## La2Po3 (R-3m)
r²SCAN results
formation energy: -1.47 eV per atom

## TlO(NO3) (Aem2)
rev-vdW-DF2 results
magnetic moment: 0.00 μB per atom

## Y2AlSi2 (Immm)
r²SCAN results
theoretical band gap: 0.00 eV

## ZnAlSiN3 (I-42d)
r2SCAN+rVV10 results
formation energy: -1.22 eV per atom

## Si3N4 (C2/m)
r2SCAN, for its lowest face results
surface energy: 0.96 J/m²
ionisation energy of the face: 5.38 eV

## MoZn4In7Sn4Sb15Br (P1)
r2SCAN+rVV10 results
volume: 32.0 Å³ per atom

## AgCo3GeO8 (R-3m)
r²SCAN results
remark: the magnetic order is undecided
largest atomic moment: 0.45 μB
magnetisation: 0.15 T
size of the spin polarisation at Fermi level: 75 %
lead of parallel spins over the best other order: 2 meV per magnetic atom

## Pb2CdZnBr8 (I-4)
a hybrid's calculation of manganese's light (HSE06 ΔSCF on r2SCAN+U's structure, scaled to measurement) results
energy of Mn²⁺'s emission: 2.28 eV

## Sr4Ti3GeO12 (P4/m)
r²SCAN results
magnetic moment: 0.00 μB per atom

## Mo2Sn30Ge15Si15Sb2 (P1)
HSE06 results
theoretical band gap: 0.40 eV

## KAcTe2 (R-3m)
r2SCANh results
theoretical least direct gap: 3.17 eV
theoretical band gap with spin-orbit coupling: 2.44 eV
density: 5.19 g/cm³
energy above competing phases: -122 meV/atom

## Ni6Mo2Sb2O17 (R32)
r2SCAN+U+rVV10 results
formation energy: -1.53 eV per atom

## HfNbTe4 (P2/m)
r²SCAN results
volume: 30.4 Å³ per atom

## Ti2IrO6 (P42/mnm), neutral oxygen vacancy, O-rich
r²SCAN results
formation energy: 3.09 eV

## Ti2FeCo3 (R-3m)
r²SCAN results
theoretical band gap: 0.00 eV

## Pd2Nb5W2N6 (R3m)
r2SCAN+rVV10 results
theoretical band gap: 0.00 eV

## LiMg2AlS4 (Pmn21), neutral magnesium vacancy, Mg-rich
r²SCAN results
formation energy: 6.66 eV

## Re3Pt4 (10-10) (P63/m)
r²SCAN results
surface energy: 2.55 J/m²

## Ga3SbS6 (R3)
r2SCAN+rVV10 results
magnetic moment: 0.00 μB per atom

## Mg2SnGeN4 (I-4)
HSE06 results
theoretical least direct gap: 2.96 eV

## Cd2Al2C (01-12) (R-3m)
r²SCAN results
surface energy: 0.95 J/m²

## MgSnO3 (P21/c)
r²SCAN results
density: 5.81 g/cm³
energy above competing phases: 42 meV/atom
cohesive energy: 4.97 eV/atom

## SrGd11Cu3ThO24 (P1)
HSE06 results
remark: the magnetic order is undecided
largest atomic moment: 6.87 μB
magnetisation: 0.15 T
lead of parallel spins over the best other order: -2 meV per magnetic atom

## La12BiMg3Al5Se27 (P1)
HSE06 results
theoretical band gap with spin-orbit coupling: 1.50 eV